With DFT-PBEsol, we obtain for alpha-Ti in P63/mmc (remark: without LO-TO splitting) a top zone-centre optical mode of 192 cm-1.

Calculations on Cs2HfI6 in Fm-3m with DFT-PBEsol (remark: without LO-TO splitting) yield a top zone-centre optical mode of 151 cm-1.

Calculations on TaNbN2 in P-3m1 with DFT (r2SCAN) (remark: without LO-TO splitting) yield a top zone-centre optical mode of 681 cm-1.

With DFT-PBEsol, we obtain for Cs2AgBiBr6 in Fm-3m (at 6 GPa) (remark: without LO-TO splitting) a top zone-centre optical mode of 230 cm-1. Experiment gives Cs2AgBiBr6 (Fm-3m) at ambient pressure a highest zone-centre phonon of 177.3 cm⁻¹ (single crystal, multi-wavelength Raman spectroscopy).

With PET-OMAD-S (machine-learned potential), we obtain for YScAl2N4 in R-3m (remark: without LO-TO splitting) a top zone-centre optical mode of 707 cm-1.

With PET-MAD-S 1.6 (machine-learned potential), we obtain for L12 ScAl3 in Pm-3m (at 5 GPa) (remark: without LO-TO splitting) a top zone-centre optical mode of 370 cm-1.

Calculations on AgMgPdSn in F-43m with PET-OMAD-S (machine-learned potential) (remark: without LO-TO splitting) yield a top zone-centre optical mode of 222 cm-1.

With MACE-MPA-0 (machine-learned potential), we obtain for LiI in Fm-3m (under uniaxial strain of +2% in the [001] direction, other dimensions fixed) (remark: without LO-TO splitting) a top zone-centre optical mode of 92 cm-1. In experiments on LiI (Fm-3m), the highest zone-centre phonon is 144 cm⁻¹ (film, far-infrared transmission).